{"compound": "Mg2InAlS4", "space_group": "I-42m", "method": "DFT-r2SCAN", "ΔE_f [eV/atom]": -1.20}
{"compound": "KAlH4 (potassium tetrahydroaluminate)", "space_group": "I41/a", "experiment": "volume = 15.62 Å³/atom (diffraction)", "method": "DFT-HSE06", "cell volume per atom [Å3/atom]": 15.3}
{"compound": "Na2PbS2", "space_group": "Pbcn", "method": "r2SCAN+rVV10", "ρ_calc [g/cm³]": 4.30, "decomposition energy (negative if stable) [meV per atom]": 77, "cohesive energy [eV/atom]": 3.26}
{"compound": "Yb2O3 (ytterbium sesquioxide)", "space_group": "R-3c", "experiment": "Yb2O3 (Ia-3): band gap = 4.8 eV", "method": "DFT-r2SCAN", "calculated band gap [eV]": 0.53}
{"compound": "Be2 Cr1 N4 Zn1", "space_group": "Pc", "method": "DFT-r2SCAN", "ΔE_f [eV/atom]": -0.63}
{"compound": "Cs3Pt2Sc3S10", "space_group": "Cm", "method": "r2SCAN+rVV10", "ΔE_f [eV/atom]": -1.48}
{"compound": "F1 Li7 N2", "space_group": "C2/c", "method": "DFT-PBE", "cell volume per atom [Å3/atom]": 11.1}
{"compound": "Ba2 Hg1 P2", "space_group": "Cmc21", "method": "DFT-r2SCAN", "high-frequency dielectric constant ε_∞ (r2SCAN)": 10.35}
{"compound": "Bi1 Ge3 Te2", "space_group": "R-3m", "method": "r2SCAN+D4", "calculated band gap [eV]": 0.00}
{"compound": "Cl6 Gd1 Li1 Rb2", "space_group": "Fm-3m", "method": "DFT-r2SCAN", "ΔE_f [eV/atom]": -2.40}
{"compound": "Cs2MoO2Cl4", "space_group": "Imm2", "method": "DFT-PBE", "cell volume per atom [Å3/atom]": 31.0}
{"compound": "BaFe3TiO7", "space_group": "P312", "method": "r2SCAN+U", "ΔE_f [eV/atom]": -2.32}